Calculated properties

TASK predicts that a neutral Zr-on-Pt antisite in ZrPtS3Se [P3m1] (24-atom cell) has a calculated width of the largest electronic gap close to E_F of 1.070 eV and a calculated HOMO-LUMO gap of 1.070 eV. PBE0 gives K2NiF4-type C2S a calculated width of the largest electronic gap close to E_F of 6.898 eV and a calculated HOMO-LUMO gap of 6.898 eV. HSE12 gives a neutral vacant N site (site 2 of 5) in strontium gallium nitride Sr₃Ga₃N₅ [P1̄, no. 2] (44 atoms/cell) a calculated width of the largest electronic gap close to E_F of 1.252 eV, a calculated HOMO-LUMO gap of 0.919 eV, a total magnetic moment per cell of 1 Bohr magnetons and a largest atomic spin magnetic moment of 0.082 Bohr magnetons. HSE06 predicts that a neutral vacant P site in a sheet of silicon phosphide (64 atoms/cell) has a calculated width of the largest electronic gap close to E_F of 0.708 eV and a calculated HOMO-LUMO gap of 0.000 eV. HSE06 predicts that Al-site Cd (4-fold site) in magnesium indium aluminum oxide MgInAlO₄ [Cm, no. 8] (1-in-4 replacement) has a calculated width of the largest electronic gap close to E_F of 3.389 eV, a calculated HOMO-LUMO gap of 0.177 eV, a total magnetic moment per cell of 1 Bohr magnetons and a largest atomic spin magnetic moment of 0.218 Bohr magnetons. MN15 gives neutral antisite In on the K sublattice (site 1 of 2) in potassium indium bismuth chloride K₂InBiCl₆ [R3, no. 146] (30 atoms/cell) a calculated width of the largest electronic gap close to E_F of 4.483 eV and a calculated HOMO-LUMO gap of 4.483 eV. HSE06 gives Zn-site Mo in zinc blende ZnS (1-in-16 replacement) a calculated width of the largest electronic gap close to E_F of 2.010 eV and a calculated HOMO-LUMO gap of 1.411 eV. Measurements on undoped ZnS (zincblende, F-43m) find a band gap of 3.8 eV (direct). HSE06 gives N substituting for O (site 2 of 2) in LaScBi2O6 [R3] (1 in 24) a calculated width of the largest electronic gap close to E_F of 2.145 eV, a calculated HOMO-LUMO gap of 2.145 eV, a total magnetic moment per cell of 1 Bohr magnetons and a largest atomic spin magnetic moment of 0.653 Bohr magnetons. HSE06 gives the scandium aluminum nitride Sc₅AlN₆ [Pmmm, no. 47] a calculated width of the largest electronic gap close to E_F of 1.168 eV and a calculated HOMO-LUMO gap of 1.168 eV. rev-vdW-DF2 gives O-site S (next to 1 Nb) in lithium tantalum niobium oxide Li₂TaNbO₆ [Pmm2, no. 25] (1-in-18 replacement) a calculated width of the largest electronic gap close to E_F of 1.116 eV and a calculated HOMO-LUMO gap of 1.116 eV. B1WC gives a neutral Co vacancy in HCoO2 [R-3m] (64-atom cell) (remark: doubtful: the cell's symmetry or starting geometry may have kept it from a lower structure) a calculated width of the largest electronic gap close to E_F of 1.561 eV, a calculated HOMO-LUMO gap of 0.912 eV and a largest atomic spin magnetic moment of 0.310 Bohr magnetons. TASK predicts that orthorhombic molybdenum(VI) oxide has a calculated width of the largest electronic gap close to E_F of 2.446 eV and a calculated HOMO-LUMO gap of 2.446 eV. Experimentally, MoO3 (Pnma) has an optical gap of 3.05 eV (approximate). mBJ gives zinc cyanamide [C2, no. 5] a calculated width of the largest electronic gap close to E_F of 5.154 eV and a calculated HOMO-LUMO gap of 5.154 eV. Experimentally, ZnCN2 (I-42d) has a band gap of 4.32 eV (indirect gap). HSE06 gives Sn-site Hf in strontium orthostannate [Cmce, no. 64] (1-in-4 replacement) a calculated width of the largest electronic gap close to E_F of 5.047 eV and a calculated HOMO-LUMO gap of 5.047 eV. When undoped Sr2SnO4 (Cmce) is measured, the optical gap is 4.6 eV (roughly, at an unstated temperature, by optical absorption). r²SCAN+rVV10 gives Sr₂ScSbO₆ [C2/m, no. 12] a calculated width of the largest electronic gap close to E_F of 4.513 eV and a calculated HOMO-LUMO gap of 4.513 eV. HISS predicts that neutral antisite Bi on the Te sublattice (site 2 of 5) in Bi₃SbSTe₅ [Cm, no. 8] (30 atoms/cell) has a calculated width of the largest electronic gap close to E_F of 0.759 eV and a calculated HOMO-LUMO gap of 0.000 eV.